Simulation summary

Task: estimate the G0W0 from r2SCAN result for Ba2ZnTeO6 (space group R-3m).
Answer: lowest direct Eg^QP (G0W0 from r2SCAN) 4.50 eV and energy of the minimum direct gap above Eg in r²SCAN-based G₀W₀ 0.10 eV

Task: estimate the G0W0 from r2SCAN result for LiZn2BO4 (space group Pc).
Answer: lowest direct Eg^QP (G0W0 from r2SCAN) 5.64 eV and energy of the minimum direct gap above Eg in r²SCAN-based G₀W₀ 0.00 eV

Q: What does G0W0 from r2SCAN give for Li3TiS3Br (space group Pmm2)?
A: The lowest direct Eg^QP (G0W0 from r2SCAN) is 2.32 eV and the energy of the minimum direct gap above Eg in r²SCAN-based G₀W₀ is 0.03 eV.

Q: What does G0W0 from r2SCAN give for Zr2HS3Br3 (space group Cm)?
A: The lowest direct Eg^QP (G0W0 from r2SCAN) is 3.76 eV and the energy of the minimum direct gap above Eg in r²SCAN-based G₀W₀ is 0.07 eV.

Task: estimate the G0W0 from r2SCAN result for ilmenite-type NaNbO3 (start: r²SCAN).
Answer: lowest direct Eg^QP (G0W0 from r2SCAN) 6.31 eV and energy of the minimum direct gap above Eg in r²SCAN-based G₀W₀ 0.00 eV
Experimentally, NaNbO3 (Pbcm) has a smallest direct gap of 4.45 eV (295 K, spectroscopic ellipsometry).

Task: estimate the G0W0 from r2SCAN result for LaScS3 (space group Cmcm) (start: r²SCAN).
Answer: lowest direct Eg^QP (G0W0 from r2SCAN) 2.17 eV and energy of the minimum direct gap above Eg in r²SCAN-based G₀W₀ 0.45 eV

Q: What does G0W0 from r2SCAN give for TaH3As2O9 (space group C2) (start: r²SCAN)?
A: The lowest direct Eg^QP (G0W0 from r2SCAN) is 6.19 eV and the energy of the minimum direct gap above Eg in r²SCAN-based G₀W₀ is 0.03 eV.

Task: estimate the G0W0 from r2SCAN result for Zn2GeO4 (space group I-42d) (start: r²SCAN).
Answer: lowest direct Eg^QP (G0W0 from r2SCAN) 4.52 eV and energy of the minimum direct gap above Eg in r²SCAN-based G₀W₀ 0.05 eV
Measurements on Zn2GeO4 (R-3) find a band gap of 4.4 eV (powder, diffuse reflectance).

Task: estimate the G0W0 from r2SCAN result for CaLa3ON3 (space group R3m).
Answer: lowest direct Eg^QP (G0W0 from r2SCAN) 2.15 eV and energy of the minimum direct gap above Eg in r²SCAN-based G₀W₀ 0.02 eV

Task: estimate the G0W0 from r2SCAN result for RbNb(PO4)2 (space group R-3).
Answer: lowest direct Eg^QP (G0W0 from r2SCAN) 5.86 eV and energy of the minimum direct gap above Eg in r²SCAN-based G₀W₀ 0.15 eV

Task: estimate the G0W0 from r2SCAN result for KB5C (space group P4/nmm).
Answer: lowest direct Eg^QP (G0W0 from r2SCAN) 2.16 eV and energy of the minimum direct gap above Eg in r²SCAN-based G₀W₀ 0.04 eV

Q: What does G0W0 from r2SCAN give for ordered GaBr1.5Cl0.5 (space group Cm) (start: r²SCAN)?
A: The lowest direct Eg^QP (G0W0 from r2SCAN) is 4.96 eV and the energy of the minimum direct gap above Eg in r²SCAN-based G₀W₀ is 0.19 eV.

Q: What does G0W0 from r2SCAN give for HgVO3 (space group C2/m)?
A: The lowest direct Eg^QP (G0W0 from r2SCAN) is 3.83 eV and the energy of the minimum direct gap above Eg in r²SCAN-based G₀W₀ is 0.42 eV.

Task: estimate the G0W0 from r2SCAN result for RbHTeO3 (space group Pc).
Answer: lowest direct Eg^QP (G0W0 from r2SCAN) 5.48 eV and energy of the minimum direct gap above Eg in r²SCAN-based G₀W₀ 0.00 eV

Q: What does G0W0 from r2SCAN give for PbLaO2Br (space group Cmcm) (start: r²SCAN)?
A: The lowest direct Eg^QP (G0W0 from r2SCAN) is 5.21 eV and the energy of the minimum direct gap above Eg in r²SCAN-based G₀W₀ is 0.76 eV.

Q: What does G0W0 from r2SCAN give for YAuCl6 (space group C2)?
A: The lowest direct Eg^QP (G0W0 from r2SCAN) is 3.44 eV and the energy of the minimum direct gap above Eg in r²SCAN-based G₀W₀ is 0.00 eV.